hexagonal SrGaPO (No. 186) was studied in r2SCAN, where its elastic shear modulus equals 42.1 GPa, its E equals 106 GPa, its lateral contraction ratio ν equals 0.26, its volumetric mass density equals 4.33 g/cm^3, its bulk modulus −V(∂P/∂V) equals 71.9 GPa and its AU equals 0.08.

tetragonal ZnGa₃Sb₄ (No. 121) was studied in r2SCAN+rVV10, where its elastic shear modulus equals 21.8 GPa, its E equals 57.7 GPa, its lateral contraction ratio ν equals 0.32, its volumetric mass density equals 5.63 g/cm^3, its bulk modulus −V(∂P/∂V) equals 54.7 GPa and its AU equals 0.61.

Within r2SCAN, hexagonal Zr₆MnSi₂ (No. 189) is found to have an elastic shear modulus of 55.1 GPa, an E of 142 GPa, a lateral contraction ratio ν of 0.29, a volumetric mass density of 6.14 g/cm^3, a bulk modulus −V(∂P/∂V) of 109 GPa and an AU of 0.62.

Within r2SCAN+U, huntite-type CeFe₃(BO₃)₄ is found to have an elastic shear modulus of 56.7 GPa, an E of 154 GPa, a lateral contraction ratio ν of 0.35, a volumetric mass density of 4.40 g/cm^3, a bulk modulus −V(∂P/∂V) of 166 GPa and an AU of 1.4.

Within r2SCAN, tetragonal SrPt₂GaGe (No. 129) is found to have an elastic shear modulus of 20.5 GPa, an E of 57.9 GPa, a lateral contraction ratio ν of 0.41, a volumetric mass density of 10.4 g/cm^3, a bulk modulus −V(∂P/∂V) of 105 GPa and an AU of 3.9.

Within r2SCAN, tetragonal Sc₃Rh₂ (No. 123) is found to have an elastic shear modulus of 48.3 GPa, an E of 126 GPa, a lateral contraction ratio ν of 0.31, a volumetric mass density of 6.21 g/cm^3, a bulk modulus −V(∂P/∂V) of 106 GPa and an AU of 0.32.

monoclinic ordered CdSnSb₁.₅As₀.₅ (No. 5) was studied in r2SCAN+rVV10, where its elastic shear modulus equals 21.1 GPa, its E equals 55.1 GPa, its lateral contraction ratio ν equals 0.31, its volumetric mass density equals 5.73 g/cm^3, its bulk modulus −V(∂P/∂V) equals 47.6 GPa and its AU equals 0.71.

MgCr2O4 (Cmcm) was studied in r2SCAN+U, where its elastic shear modulus equals 105 GPa, its E equals 268 GPa, its lateral contraction ratio ν equals 0.28, its volumetric mass density equals 4.87 g/cm^3, its bulk modulus −V(∂P/∂V) equals 202 GPa and its AU equals 1.2. In the lab, it shows a bulk modulus of 185.4 GPa (with its pressure derivative fixed at 4, by x-ray diffraction under pressure). In the lab, MgCr2O4 (picrochromite, spinel, Fd-3m) shows a density of 4.415 g/cm³ (299 K, X-ray diffraction).

Within r2SCAN+rVV10, trigonal ordered W₀.₂₅Mo₀.₇₅SeS (No. 156) is found to have an elastic shear modulus of 38.1 GPa, an E of 92.8 GPa, a lateral contraction ratio ν of 0.22, a volumetric mass density of 6.56 g/cm^3, a bulk modulus −V(∂P/∂V) of 39.8 GPa and an AU of 4.9.

Within r2SCAN+rVV10, 1T-CrSe₂ is found to have an elastic shear modulus of 22.8 GPa, an E of 59.2 GPa, a lateral contraction ratio ν of 0.30, a volumetric mass density of 5.74 g/cm^3, a bulk modulus −V(∂P/∂V) of 46.7 GPa and an AU of 1.4.

Within r2SCAN, monoclinic WAs₂ (No. 12) is found to have an elastic shear modulus of 95.3 GPa, an E of 238 GPa, a lateral contraction ratio ν of 0.25, a volumetric mass density of 10.9 g/cm^3, a bulk modulus −V(∂P/∂V) of 158 GPa and an AU of 0.43.

Within r2SCAN, rhombohedral CaBiO₃ (No. 148) is found to have an elastic shear modulus of 44.5 GPa, an E of 116 GPa, a lateral contraction ratio ν of 0.31, a volumetric mass density of 6.54 g/cm^3, a bulk modulus −V(∂P/∂V) of 94.9 GPa and an AU of 0.28.

orthorhombic NbFeCo (No. 74) was studied in r2SCAN, where its elastic shear modulus equals 87.3 GPa, its E equals 226 GPa, its lateral contraction ratio ν equals 0.29, its volumetric mass density equals 8.54 g/cm^3, its bulk modulus −V(∂P/∂V) equals 180 GPa and its AU equals 0.18.

trigonal Li₂Pt(OH)₆ (No. 147) was studied in r2SCAN+rVV10, where its elastic shear modulus equals 32.7 GPa, its E equals 81.0 GPa, its lateral contraction ratio ν equals 0.24, its volumetric mass density equals 4.74 g/cm^3, its bulk modulus −V(∂P/∂V) equals 51.2 GPa and its AU equals 0.18.

Within r2SCAN+rVV10, orthorhombic Cs₃InBi₂ (No. 72) is found to have an elastic shear modulus of 5.9 GPa, an E of 15.1 GPa, a lateral contraction ratio ν of 0.28, a volumetric mass density of 5.35 g/cm^3, a bulk modulus −V(∂P/∂V) of 10.9 GPa and an AU of 0.78.

Within r2SCAN+U, monoclinic SrW₂O₆ (No. 12) is found to have an elastic shear modulus of 39.6 GPa, an E of 105 GPa, a lateral contraction ratio ν of 0.32, a volumetric mass density of 7.07 g/cm^3, a bulk modulus −V(∂P/∂V) of 86.2 GPa and an AU of 1.4.

Within r2SCAN, orthorhombic Rb₂MgH₄ (No. 62) is found to have an elastic shear modulus of 7.3 GPa, an E of 18.6 GPa, a lateral contraction ratio ν of 0.27, a volumetric mass density of 2.31 g/cm^3, a bulk modulus −V(∂P/∂V) of 13.6 GPa and an AU of 1.6.

Within r2SCAN+rVV10, orthorhombic C₅H₉LuN₂O₈ (No. 20) is found to have an elastic shear modulus of 16.0 GPa, an E of 43.3 GPa, a lateral contraction ratio ν of 0.35, a volumetric mass density of 2.69 g/cm^3, a bulk modulus −V(∂P/∂V) of 46.1 GPa and an AU of 1.0.

cubic HfTiMnIr (No. 216) was studied in r2SCAN, where its elastic shear modulus equals 101 GPa, its E equals 261 GPa, its lateral contraction ratio ν equals 0.29, its volumetric mass density equals 12.9 g/cm^3, its bulk modulus −V(∂P/∂V) equals 211 GPa and its AU equals 0.32.

rhombohedral BaSrZnAl (No. 160) was studied in r2SCAN+rVV10, where its elastic shear modulus equals 10.1 GPa, its E equals 25.3 GPa, its lateral contraction ratio ν equals 0.25, its volumetric mass density equals 3.52 g/cm^3, its bulk modulus −V(∂P/∂V) equals 16.3 GPa and its AU equals 2.1.

tetragonal Pd₄AuGaP (No. 123) was studied in r2SCAN, where its elastic shear modulus equals 46.2 GPa, its E equals 127 GPa, its lateral contraction ratio ν equals 0.38, its volumetric mass density equals 11.3 g/cm^3, its bulk modulus −V(∂P/∂V) equals 170 GPa and its AU equals 0.67.

Within r2SCAN+rVV10, Nb2TeSe3 (P3m1) is found to have an elastic shear modulus of 24.7 GPa, an E of 61.8 GPa, a lateral contraction ratio ν of 0.25, a volumetric mass density of 6.44 g/cm^3, a bulk modulus −V(∂P/∂V) of 32.9 GPa and an AU of 3.3.

Within r2SCAN, half-Heusler TaCoSn (No. 216) is found to have an elastic shear modulus of 95.5 GPa, an E of 243 GPa, a lateral contraction ratio ν of 0.27, a volumetric mass density of 11.5 g/cm^3, a bulk modulus −V(∂P/∂V) of 180 GPa and an AU of 0.14.

Within r2SCAN+rVV10, monoclinic C₂H₁₀F₁₀N₂Np₂ (No. 15) is found to have an elastic shear modulus of 24.1 GPa, an E of 63.7 GPa, a lateral contraction ratio ν of 0.32, a volumetric mass density of 5.00 g/cm^3, a bulk modulus −V(∂P/∂V) of 53.2 GPa and an AU of 1.7.